Simulation summary

According to PET-MAD-S 1.6 (machine-learned potential), SnSi3CGe3 [Cm] (-1.2% uniaxial strain along [001]) has a volume per atom of 19.5 Å^3/atom.
At the PBEsol level, the Ti-Ni-Al compound Ti2NiAl5 [P2] (at 16 GPa) shows a volume per atom of 13.4 Å^3/atom.
At the AM05 level, CaB6 (calcium boride) [Pm-3m] (-2.25% uniaxial strain along [001]) shows a volume per atom of 9.8 Å^3/atom. In the lab, unstrained CaB6 (Pm-3m) shows a volume of 10.17 Å³/atom (diffraction).
According to WC, HfZr [P-6m2] has a volume per atom of 22.2 Å^3/atom.
At the PBE level, the Nb-W-Mo compound NbW2Mo [Pmmm] (-1% biaxial strain in the (001) plane) shows a volume per atom of 16.3 Å^3/atom.
At the PBEsol level, ordered Zr0.75Ti0.25O2 [I-42m] shows a volume per atom of 11.0 Å^3/atom.
According to PBE, rock-salt YBi [Fm-3m] has a volume per atom of 31.7 Å^3/atom.
At the SevenNet-l3i5+D3(BJ) (machine-learned potential) level, ordered Ba0.5Sr0.5TiO3 [Amm2] shows a volume per atom of 12.6 Å^3/atom.
According to PBEsol, Zr3SiO8 [R-3m] has a volume per atom of 10.4 Å^3/atom.
According to PET-OMat-S (machine-learned potential), In2GaAlAs4 [Pmm2] (+1% biaxial strain in the (100) plane) has a volume per atom of 26.9 Å^3/atom.
At the SevenNet-l3i5 (machine-learned potential) level, the barium titanium ruthenium oxide Ba2TiRuO6 [Fm-3m] shows a volume per atom of 13.2 Å^3/atom.
At the PBE level, InN (indium mononitride) shows a volume per atom of 16.1 Å^3/atom. In the lab, it shows a volume of 15.39 Å³/atom (diffraction).
At the PET-OMat-S (machine-learned potential) level, the Au-Ag-Cu-In compound Au3AgCuIn [P-6m2] (at 2.5 GPa) shows a volume per atom of 17.5 Å^3/atom.
At the PBEsol level, Nb2V2CN3 [Imm2] (+3% uniaxial strain along [001]) shows a volume per atom of 9.9 Å^3/atom.
According to PBE, ordered W0.5Mo0.5O3 [Pmm2] (at 20 GPa) has a volume per atom of 12.9 Å^3/atom.
At the PBE level, CoSbO4 [I-4m2] (+0.8% biaxial strain in the (100) plane) shows a volume per atom of 12.1 Å^3/atom.